Task: estimate the MACE-MPA-0 (machine-learned potential) result for gamma-TiAl.
Answer: formation energy -0.42 eV atom⁻¹
Experiment gives it a formation enthalpy of -72.7 kJ/mol.

Task: estimate the PET-OMAD-S+D3(BJ) (machine-learned potential) result for Al3InP2As2 (P1, No. 1).
Answer: formation energy -0.35 eV atom⁻¹

Task: estimate the PET-OMAD-S (machine-learned potential) result for Hf3Ti2SiC6 (P31m, No. 157).
Answer: formation energy -0.37 eV atom⁻¹

Task: estimate the DFT-r2SCAN result for intermetallic La9Pd5Pt (P1, No. 1).
Answer: formation energy -0.75 eV atom⁻¹

Task: estimate the DFT-r2SCAN result for intermetallic Al5Cu2Ni3 (C2/m, No. 12) (remark: doubtful: it includes the strain energy of another functional's geometry).
Answer: formation energy -0.46 eV atom⁻¹

Q: What does DFT-PBE give for the barium calcium tin oxide BaCaSn2O6 (Fm-3m, No. 225)?
A: The formation energy is -2.12 eV atom⁻¹.

Task: estimate the PBE+D3(BJ) result for the hafnium niobium sulfide HfNbS4 (P-3m1, No. 164).
Answer: formation energy -1.38 eV atom⁻¹

Q: What does PBE+D3(BJ) give for Ga2AlAs2Sb (I-4m2) (remark: doubtful: it includes the strain energy of another functional's geometry)?
A: The formation energy is -0.24 eV atom⁻¹.